[DFT (r2SCAN)] tetragonal Ag₄Lu in I4/m: volume = 18.6 Å³ per atom; vs lab value: volume 18.50 Å³/atom (diffraction)
[r2SCAN+rVV10] monoclinic HgCu₂GeTe₃Se in Cm, (010) facet: surface energy = 0.51 J/m²
[a fit to the RPA's screening (on r2SCAN's bands)] MgSb4Se7 in P-3m1: inverse range of the screening = 1.19 Å⁻¹
[r2SCAN+rVV10] Li3Ba2MgSb4 in P-4m2: bulk modulus = 40 GPa
[DFT (r2SCAN)] rhombohedral RhTi₁₁B₂₄ in R-3m: density = 4.80 g/cm³, energy above competing phases = 57 meV/atom, cohesive energy = 6.70 eV/atom, states at Fermi level = 0.23 per eV per atom
[hybrid DFT (HSE06)] CaSe2O6 in P21/c: volume = 17.3 Å³ per atom
[DFT (r2SCAN)] tetragonal Ir₅NiSc₂B₂ in P4/mbm: magnetic moment = 0.00 μB per atom
[vdW-DF3-opt2] hexagonal CuBa₄ in P6₃/mmc: magnetic moment = 0.00 μB per atom
[optB86b-vdW] monoclinic Al₂Te₅ in C2/m: formation energy = -0.31 eV per atom
[hybrid DFT (HSE06)] triclinic In₂ZnSeS₃ in P1: computed least direct gap = 2.37 eV, computed band gap with spin-orbit coupling = 2.34 eV
[DFT (r2SCAN)] LaAg5Cd7 in Imm2: formation energy = -0.17 eV per atom
[RPBE] tetragonal Ga₆Y in P4/nbm, (001) facet, slab: large: adsorption energy of S by RPBE = -0.89 eV
[r2SCAN+U (on a learned potential's structures, which DFT didn't relax again where its forces were small, with any size correction from that potential's own relaxations)] rutile titania in P4₂/mnm, ion: H, by: interstitial, directions: 3: migration barrier for interstitial H in all three directions = 1.003 eV
[RPBE] monoclinic CoZr₂Si₂ in C2/m, (001) facet, slab: large: adsorption energy of H by RPBE = -0.82 eV
[the study of adsorption in HSE06+D4 (starting from r2SCAN's structures)] orthorhombic PtY₃Ge₂ in Pnma, (101) facet: adsorption energy of O by HSE06+D4 = -3.28 eV
[DFT (r2SCAN)] orthorhombic TaZn₂N₃ in Cmc2₁: bulk modulus = 157 GPa
[r2SCAN+rVV10] rhombohedral SrBaO₂ in R-3m: magnetic moment = 0.00 μB per atom
[r2SCAN+rVV10] Ti₂GeC MAX phase in P6₃/mmc, (10-11) facet: surface energy = 2.36 J/m²
[DFT (r2SCAN)] tetragonal SnRuSc in I4/mmm: magnetic moment = 0.00 μB per atom
[DFT (r2SCAN)] δ-Y2S3 in P21/m, (103) surface: surface energy = 0.58 J/m²
[DFT (r2SCAN)] PdAl in P213: energy of the cheapest swap of two unlike atoms = 2.54 eV
[r2SCAN+rVV10] tetragonal GaZn₂LiS₄ in I-42m: binding energy of a hydrogen-like donor = 60.8 meV, orbital radius of a hydrogen-like donor = 15.1 Å, static permittivity that screens a point charge = 7.8
[the study of doping limits (r2SCAN+rVV10, against HSE06's band edges)] TlCuZrS3 in Cmcm: n-type doping limit below the conduction-band bottom = 0.00 eV, p-type doping limit above the valence-band top = -0.18 eV
[DFT (r2SCAN)] orthorhombic RhTbH₃ in Cmcm: formation energy = -0.71 eV per atom